First-principles data

MACE-MPA-0 (machine-learned potential) gives tetragonal Ge₃LaRh (space group I4mm, #107) ((110) in-plane biaxial strain of -3%) a volume per atom of 20 Å³/atom.

MACE-MPA-0 (machine-learned potential) predicts that monoclinic AuCoCr₂O₄ (space group C2/m, #12) has a volume per atom of 12 Å³/atom.

LDA gives orthorhombic CoGeNiSi (space group Pmc2₁, #26) (uniaxial strain ∥ [100]: -4.5%) a volume per atom of 12 Å³/atom.

PBEsol gives tetragonal MnRuTiV (space group P4mm, #99) a volume per atom of 13 Å³/atom.

r2SCAN predicts that tetragonal AlBaLaO₄ (space group I4mm, #107) has a volume per atom of 14 Å³/atom.

r2SCAN predicts that orthorhombic GeO₄Sn (space group Cmmm, #65) has a volume per atom of 11 Å³/atom.

LAK gives α-Sn (space group Fd-3m) a volume per atom of 38 Å³/atom. As measured, Sn (Fd-3m) has a volume of 34.19 Å³/atom (diffraction).

PBE+D3(BJ) gives cubic Bi (space group Im3̄m, #229) a volume per atom of 30 Å³/atom. As measured, Bi (R-3m) has a volume of 34.99 Å³/atom (4 K, diffraction).

SevenNet-l3i5 (machine-learned potential) predicts that tetragonal InLiO (space group P4/mmm, #123) ((001) in-plane biaxial strain of -2.25%) has a volume per atom of 13 Å³/atom.

PBEsol predicts that ZrTa2Nb3N6 (space group C2/m) (at 4 GPa) has a volume per atom of 11 Å³/atom.

PBEsol gives Cd4SSe2Te (space group P3m1) (P3m1 order with 30% unlike pairs) a volume per atom of 29 Å³/atom.

PBE predicts that rhombohedral CHfNNb (space group R3m, #160) (uniaxial strain ∥ [11̄00]: +3%) has a volume per atom of 12 Å³/atom.

LDA gives hexagonal O₃PbZr₂ (space group P6̄m2, #187) a volume per atom of 14 Å³/atom.

PBEsol gives tetragonal MoO₆Re (space group P4/mmm, #123) a volume per atom of 13 Å³/atom.

r2SCAN+rVV10 predicts that monoclinic CdGe₂O₇Sn (space group C2, #5) ((001) in-plane biaxial strain of -0.8%) has a volume per atom of 13 Å³/atom.

PET-OMAD-S (machine-learned potential) gives trigonal In₉La₂Sc (space group P3̄m1, #164) a volume per atom of 25 Å³/atom.

r2SCAN gives orthorhombic As₂Ga₃P (space group Imm2, #44) (uniaxial strain ∥ [001]: -2.25%) a volume per atom of 22 Å³/atom.

modified Tersoff (force field) predicts that BC8 Si has a volume per atom of 18 Å³/atom. Experiment gives Si (Ia-3) a volume of 18.26 Å³/atom (diffraction).

PBEsol predicts that monoclinic S₅Ta₂ (space group C2/m, #12) (at 0.5 GPa) has a volume per atom of 25 Å³/atom.

PBE+U gives cubic Gd₃Ru₄Sc₈ (space group Fm3̄m, #225) a volume per atom of 22 Å³/atom.

r2SCAN gives zinc-blende GaP (space group F-43m) a volume per atom of 21 Å³/atom. As measured, it has a volume of 20.24 Å³/atom (diffraction).

GFN1-xTB (tight binding) predicts that trigonal MoS₃SeW (space group P3m1, #156) (remark: doubtful: it relaxed to a cell whose proportions differ from the given one's by over 8%) has a volume per atom of 18 Å³/atom.

SevenNet-0 (machine-learned potential) gives Cu6AsPO8 (space group P23) a volume per atom of 11 Å³/atom.

LDA predicts that In2GaP2Bi (space group P3m1) has a volume per atom of 27 Å³/atom.